Computed values

## B2 MgTl (Pm-3m), neutral Tl interstitial, 32-atom cell, Tl-rich
PBEsol results
defect formation enthalpy ΔH$_{f}$: 2.14 eV

## RuCoAl2 (P21)
LDA results
minimum interatomic distance: 2.350 Å

## ordered In$_{0.75}$Ga$_{0.25}$Se$_{0.75}$S$_{0.25}$ (Cm, No. 8), 2D sheet, 2-layer
r2SCAN+D4 results
remark: doubtful
EA: 4.39 eV

## ordered BiSbSe$_{1.5}$Te$_{1.5}$(010) surface (C2/m, No. 12), 6.3 Å slab
PBEsol results
computed E$_{gap}$: 0.15 eV

## Ag$_{2}$Cd(100) surface (Immm, No. 71), 9.1 Å slab
optB88-vdW results
computed E$_{gap}$: 0.00 eV

## Fe2CoNi (Pmma), (100) surface, 3.5 Å film
PBEsol results
DOS near E$_{F}$ (about ±0.2 eV): 1.434 states/eV per atom
spin polarization around the Fermi energy: -72.61 %
highest spin moment of any atom: 2.853 Bohr magnetons

## ordered Ga$_{0.25}$Al$_{0.75}$P$_{0.25}$Sb$_{0.75}$ (Amm2, No. 38)
PBE results
enthalpy of formation: -0.22 eV atom⁻¹

## Se (P3$_{1}$21, No. 152), neutral interstitial Cu atom, 27-atom cell, μ$_{i}$ = μ$_{i}$(pure element)
AM05 results
remark: doubtful: it includes the strain energy of another functional's geometry
defect formation enthalpy ΔH$_{f}$: 1.85 eV

## Hf$_{2}$N$_{2}$O (I4/mmm, No. 139), neutral N self-interstitial, calculated in a cell of 25 atoms
PBEsol results
total magnetization of the cell: 1 Bohr magnetons
highest spin moment of any atom: 0.370 Bohr magnetons

## BiCuSeO (P4/nmm), (100) surface, 7.9 Å film
PBE results
ionization potential: 4.26 eV

## TaMo3S8 (P-6m2), N substituting for S (site 1 of 4), 12.5% N
LDA results
DOS near E$_{F}$ (about ±0.4 eV): 0.076 states/eV per atom

## Ba2Sr2MoRuO8 (C2)
HSE06@PBE results
remark: doubtful: the step to a band edge, which was taken from another method's bands, may not hold here
computed largest gap near E$_{F}$: 1.240 eV
computed electronic gap between occupied and empty levels: 1.240 eV

## TiSi, film with its surfaces parallel to the (100) planes, thickness of about 7 Å, with substitution of the outermost Ti by V
PBEsol results
WF: 4.18 eV

## ZnAl2Se4 (I-4), neutral Al vacancy (site 1 of 2), 35-atom cell
r²SCAN results
total magnetization of the cell: 1 Bohr magnetons
highest spin moment of any atom: 0.243 Bohr magnetons

## HfSnO$_{4}$ (P2/c, No. 13)
MACE-MPA-0 (machine-learned potential) results
average volume per atom: 14.1 Å3/atom

## ordered GeS$_{0.5}$Se$_{0.5}$ (P2$_{1}$/m, No. 11)
rev-vdW-DF2 results
electron band mass: 0.25 m_e

## ScCu$_{2}$N$_{2}$I (P-6m2, No. 187), neutral Cu vacancy, calculated in a cell of 24 atoms
rev-vdW-DF2 results
DOS near E$_{F}$ (about ±0.4 eV): 0.712 states/eV per atom

## W2MoN3 (Amm2), P substituting for N (next to 4 Mo and 2 W), under +1% of biaxial strain in the (001) plane ({10-10} on the underlying hexagonal axes), 16.7% P
TPSS results
DOS near E$_{F}$ (about ±0.4 eV): 0.511 states/eV per atom

## YNbN$_{2}$S(11-20) surface (P-6m2, No. 187), 5.5 Å slab
PBE results
ionization potential: 5.42 eV

## ordered MgS$_{0.5}$Te$_{0.5}$ (P3m1, No. 156), neutral Mg self-interstitial, calculated in a cell of 32 atoms
LDA results
computed largest gap near E$_{F}$: 1.021 eV
computed electronic gap between occupied and empty levels: 0.000 eV

## PtPd, film with its surfaces parallel to the (101) planes, t$_{film}$ ≈ 14 Å, surface ∥ parent {111}_cubic, outermost Pt → Au
PBEsol results
WF: 5.43 eV

## ordered PtGe$_{0.25}$Si$_{0.75}$ (Pm, No. 6), neutral interstitial H atom, calculated in a cell of 32 atoms
PBEsol results
DOS near E$_{F}$ (about ±0.4 eV): 0.262 states/eV per atom

## ScAlN2 (P3m1), neutral Cu interstitial, 36-atom cell, from the pure elements
PBEsol results
defect formation enthalpy ΔH$_{f}$: 3.93 eV

## wurtzite LiCl(10-10) surface, 3.4 Å slab
HSE06 results
computed min. direct gap: 7.286 eV
experiment: bulk LiCl (Fm-3m): band gap = 9.4 eV